formula; symmetry; case; functional; result; measured
MnZn₄Se₅; R3m; -; r2SCAN meta-GGA; "length of lattice vector a 4.034 angstrom; lattice parameter c 49.60 angstrom; density ρ 5.071 g/cm^3; average distance from each atom to its closest neighbor 2.461 angstrom; shortest interatomic distance 2.451 angstrom"; Zn0.8Mn0.2Se (alloy, wurtzite, P63mc): density = 5.0685 g/cm³ (X-ray density, X-ray diffraction)
half-Heusler ScAuSn; F-43m; Sb_{Sn} center, sublattice concentration 1/8; GGA-PBEsol; "length of lattice vector a 6.424 angstrom; mean dopant–neighbour distance over the 4 closest atoms 2.809 angstrom; change in cell volume per atom 0.232 %"; -
Zr₃WRu₂Si₃; Amm2; -; GGA-PBE; "length of lattice vector a 3.535 angstrom; lattice constant b 11.89 angstrom; lattice parameter c 6.969 angstrom; density ρ 8.436 g/cm^3; average distance from each atom to its closest neighbor 2.589 angstrom; shortest interatomic distance 2.443 angstrom"; -
Hf₂ZrCN₂; I4/mmm; -; GGA-PBE; "length of lattice vector a 3.245 angstrom; lattice parameter c 13.86 angstrom"; -
α-Si₃N₄; P31c; Ga_{Si} center (site 1 of 2), sublattice concentration 1/12; GGA-PBE; "length of lattice vector a 7.873 angstrom; lattice parameter c 5.683 angstrom; mean dopant–neighbour distance over the 4 closest atoms 1.894 angstrom; change in cell volume per atom 2.258 %"; -
LaGdO₃; P3m1; with +1% equibiaxial strain applied parallel to (0001); GGA-PBE; "length of lattice vector a 3.884 angstrom; lattice parameter c 6.002 angstrom"; -
HfZr₂S₆; P-3m1; -; r2SCAN meta-GGA; "length of lattice vector a 4.702 angstrom; lattice parameter c 9.150 angstrom; density ρ 5.245 g/cm^3; average distance from each atom to its closest neighbor 2.555 angstrom; shortest interatomic distance 2.526 angstrom"; -
trigonal Se; P3₂21; -; PBE+D3(BJ); "length of lattice vector a 4.058 angstrom; lattice parameter c 5.137 angstrom"; a = 4.368, c = 4.958 Å (trigonal chain structure, x-ray diffraction)
W₂V₂S₅Te₃; Cm; -; PBE+D3(BJ); "length of lattice vector a 25.01 angstrom; lattice constant b 3.289 angstrom; lattice parameter c 5.685 angstrom"; -
zinc-blende ZnS; F-43m; -; GGA-PBEsol; "length of lattice vector a 5.357 angstrom; density ρ 4.211 g/cm^3; average distance from each atom to its closest neighbor 2.320 angstrom; mean nearest-neighbour (NN) distance of zinc for a coordination number of 4 2.320 angstrom"; a = 5.409 Å (sphalerite (zinc blende)), density = 4.04 g/cm³ (sphalerite, 298 K)
ordered Sn₀.₂₅Ge₀.₆₂₅Si₀.₁₂₅; P3m1; As_{Sn} center (next to 3 Ge and 1 Si), sublattice concentration 1/8; GGA-PBEsol; "length of lattice vector a 4.140 angstrom; lattice parameter c 13.52 angstrom; mean dopant–neighbour distance over the 4 closest atoms 2.505 angstrom; change in cell volume per atom -0.865 %"; -
SnSe₂; -; ultrathin sheet, at an in-plane biaxial strain of +0.5%; GGA-PBE; "length of lattice vector a 3.888 angstrom; distance between the outermost atomic planes 3.172 angstrom"; -